Simulation summary

rhombohedral Lu2O3 [R-3c]
functional: rVV10
computed E_gap: 3.86 eV
observed: Lu2O3 (Ia-3): band gap = 5.5 eV (optical edge)

monoclinic TiWAl2Sn2 [Cc]
functional: WC
computed E_gap: 0.00 eV

tetragonal ordered AlAs0.5P0.5 [P-4m2]
functional: HSE06@PBE
computed E_gap: 1.92 eV

orthorhombic CoNiSi2 [Pmc2_1], (010) face, 5.8 Å film
functional: PBEsol
computed E_gap: 0.00 eV

Ag, (111) face, 21.5 Å film
functional: r²SCAN
computed E_gap: 0.00 eV
observed: bulk Ag (Fm-3m): band gap = 0 eV (a metal, no gap)

orthorhombic PbGeSe2 [Pmc2_1]
functional: GW (G₀W₀@PBEsol)
computed E_gap: 0.82 eV

trigonal ordered Hf0.5Ti0.5S2 [P-3m1]
functional: B3LYP
computed E_gap: 1.29 eV

La2Pt3AuSn2Si2 [C2]
functional: LDA
computed E_gap: 0.00 eV

Ga13C2, (0001) film, about 12 Å thick, with Sn for the outermost Ga
functional: PBEsol
computed E_gap: 0.00 eV

trigonal Cd2PCl [P3m1], (11-20) face, 8.6 Å film
functional: HSE03
computed E_gap: 1.46 eV

rutile-type CaBr2 [P42/mnm], (001) surface, 6.6 Å film
functional: HSE06
computed E_gap: 5.04 eV

BeBr2 [Ibam]
functional: HSE06
computed E_gap: 6.47 eV

high quartz (SiO2)
functional: MS2
computed E_gap: 6.10 eV
observed: SiO2 (α-quartz, P3121): band gap = 8.9 eV

SrLa2O4 [Cmcm]
functional: HSE06@PBE
computed E_gap: 4.39 eV

monoclinic InGaAlN3 [P2_1]
functional: PBE0@PBE
computed E_gap: 3.50 eV

NiCoPd6 [P4/mmm]
functional: r²SCAN
computed E_gap: 0.00 eV

rhombohedral SrPtZnGa [R3m]
functional: PBEsol
computed E_gap: 0.00 eV

monoclinic Y2O3 [C2/m]
functional: r²SCAN
computed E_gap: 4.63 eV
observed: Y2O3 (Ia-3): band gap = 5.6 eV (approximate value)

trigonal ordered Na0.5Li0.5S [P3m1]
functional: GW (G₀W₀@PBEsol)
computed E_gap: 2.55 eV

orthorhombic Ag2GeS3 [Cmc2_1], (100) face, 11.7 Å film
functional: PBEsol
computed E_gap: 1.07 eV
observed: bulk Ag2GeS3 (Cmc21): band gap = 1.98 eV (optical absorption edge)

trigonal Ir3NiPt2Cu3 [P31m]
functional: PBEsol
computed E_gap: 0.00 eV

tetragonal BaO2 [I4/mmm], (001) face, 16.9 Å film
functional: HSE06@PBE
computed E_gap: 4.02 eV

tetragonal Li4AgCl5 [I4/mmm], (100) face, 5.6 Å film
functional: PBEsol
computed E_gap: 2.24 eV

monoclinic TiRuV4W2O20 [Pm]
functional: r2SCAN+rVV10
computed E_gap: 0.27 eV